Ag₂Zn₃Ga₂ (space group C2/m, monoclinic) by r²SCAN => average volume per atom 16.1 Å^3/atom
AlB2-type gadolinium diboride by r²SCAN => average volume per atom 12.4 Å^3/atom
Ga2CrTe4 (space group P-3m1) by r2SCAN+rVV10 => average volume per atom 29.5 Å^3/atom
Fe₂TiO₅ (ferric titanate) (space group P1, triclinic) by r2SCAN+U => average volume per atom 11.5 Å^3/atom [experimental value: Fe2TiO5 (C2/c): volume 10.43 Å³/atom (diffraction)]
BaAg₂OsBr₈ (space group P1̄, triclinic) by r2SCAN+rVV10 => average volume per atom 28.7 Å^3/atom
Na2CdHfO4 (space group P2/m) by r²SCAN => average volume per atom 12.6 Å^3/atom
TiPdAuIn (space group F4̄3m, cubic) by r²SCAN => average volume per atom 17.2 Å^3/atom
VMo₅Cr₄ (space group P4/mmm, tetragonal) by r²SCAN => average volume per atom 13.8 Å^3/atom
RbK₂GdTa₂O₈ (space group P3̄m1, trigonal) by r²SCAN => average volume per atom 18.2 Å^3/atom
NiTe₆O₁₃ (space group R3̄, rhombohedral) by r2SCAN+U => average volume per atom 14.2 Å^3/atom [experimental value: volume 14.03 Å³/atom (298 K, diffraction)]
SmTmS₃ (space group Pnma, orthorhombic) by r²SCAN => average volume per atom 21.8 Å^3/atom
YAuP2 (space group P4/nmm) by r²SCAN => average volume per atom 18.8 Å^3/atom